DFT results

orthorhombic Rb2Na2MgZn3As4 (Fmm2), 4.5 GPa; HSE06 hybrid DFT; maximum distance from Na to its first-shell neighbors: 3.193 Å; volume change: -12.81 %
Na2AgBi (Cmcm); HSE06 hybrid DFT; calculated minimum vertical band gap: 0.967 eV
monoclinic CuCdGaTe3 (Cm); TPSSh; calculated minimum vertical band gap: 0.770 eV
rhombohedral Ge2GaSbSe5 (R3m); MVS; average DOS within approximately ±0.2 eV of the Fermi level: 0.206 states/eV per atom
rhombohedral Zr2W3Al (R-3m); r2SCAN meta-GGA; ρ(300 K): 29 uOhm cm
tetragonal PtPdSn4 (P4/mmm); PET-OMAD-S (machine-learned potential); B_0: 92 GPa
trigonal ordered Sr0.5Ca0.5Si2 (P-3m1); DFT-LDA; ΔH_f: -0.4 eV atom⁻¹
monoclinic CsVTe2 (C2/c); r2SCAN meta-GGA; maximum site-projected spin moment: 2.098 Bohr magnetons
YLaNi4Ga2 (P-6m2); r2SCAN meta-GGA; average volume per atom: 17 A^3/atom
tetragonal Ta2NbIr (P4/mmm); PET-OMat-S (machine-learned potential); shear modulus (VRH average): 75.75 GPa; Young's modulus (Voigt–Reuss–Hill average): 204.1 GPa; elastic stiffness constant C11: 317.0 GPa; elastic stiffness constant C12: 173.9 GPa; elastic stiffness constant C13: 179.2 GPa; elastic stiffness constant C33: 302.3 GPa
orthorhombic YGa (Cmcm); HSE06 hybrid DFT; average volume per atom: 24 A^3/atom [measured: volume = 23.79 Å³/atom (diffraction)]
cubic BaY2O4 (Fd-3m); WC (remark: doubtful: it includes the strain energy of another functional's geometry); ΔH_f: -3.4 eV atom⁻¹